Simulation summary

| crystal | symmetry | case | experimental value | method | remark | calculated bandgap [eV] |
|---|---|---|---|---|---|---|
| Pb7Se6Te | C2/m, #12 | (0 0 1) face, 9.6 Å film | - | HSE06 | - | 1.45 |
| IrTaO4 | C2/m, #12 | - | - | r2SCAN | - | 1.51 |
| Rh7V3 | - | thin (100)-oriented layer, about 13 Å thick ({110} on the underlying cubic axes), with Au for the outermost Rh | - | HSE06 | - | 0.00 |
| BaSrPdGa | R3m | (11-20) surface, 4.4 Å film | - | N12-SX | - | 0.00 |
| Cs2PbSn2Te4 | C2/m | (010) surface, 8.8 Å film | - | r2SCAN+rVV10 | - | 1.11 |
| anti-K2NiF4-type K4OBr2 | - | (1 0 0) face, 7.7 Å film | - | vdW-DF2 | - | 0.40 |
| RuRhZnSn | F-43m | (110) surface, 6.5 Å film | - | HISS+SOC | - | 0.00 |
| CuLi4NCl2 | Immm, #71 | (1 0 0) face, 7.2 Å film | - | HSE06 | - | 1.68 |
| Mg2CdS3 | Fdd2 | (010) surface, 12.1 Å film | - | r2SCAN | - | 3.15 |
| AuScBaS3 | Cmcm, #63 | - | - | HSE06 | - | 2.01 |
| Heusler InAu2Th | - | (1 1 0) face, 5.0 Å film | - | PBEsol | - | 0.00 |
| Hf4NiAl | P4/mcc | (101) surface, 6.1 Å film | - | PBEsol | - | 0.00 |
| Cu2Si | P4/nmm, #129 | - | - | PBEsol | - | 0.00 |
| Zr8CN2 | C2/m | (001) surface, 4.9 Å film | - | r2SCAN | - | 0.00 |
| Ag2Pd6B | Fm-3m, #225 | (1 1 1) face, 4.6 Å film | - | HSE12s | - | 0.00 |
| CoCuInBi | Pmn21 | - | - | r2SCAN | - | 0.00 |
| ReO3 | P6/mmm | - | ReO3 (phase not stated): band gap 0 eV (metallic, no gap) | LDA | - | 0.00 |
| NbV5Ni2 | P-4m2 | - | - | HSE06 | - | 0.00 |
| MgBaF4 | Cmc21, #36 | (0 1 0) face, 21.9 Å film | bulk MgBaF4 (Cmc21): optical gap 9.5 eV (absorption onset from transmission and excitation spectra) | HSE12 | - | 9.11 |
| NbTi2CN2 | I4mm, #107 | (1 0 0) face, 9.1 Å film | - | HSE06 | - | 0.00 |
| Ni4PtSc5 | P4/mmm, #123 | (1 0 1) face, 9.3 Å film | - | HSE06 | - | 0.00 |
| Mo3Ti | Immm, #71 | - | - | HSE06 | - | 0.00 |
| CaBa5 | P-62m, #189 | (10-10) face, 19.1 Å film | - | r2SCAN | - | 0.00 |
| GeSiC2 | Ama2, #40 | (1 0 0) face, 13.2 Å film | - | r2SCAN | doubtful: the cells may differ in a second way, such as a distortion that only some of them made, so their differences needn't come from the stated change | 0.00 |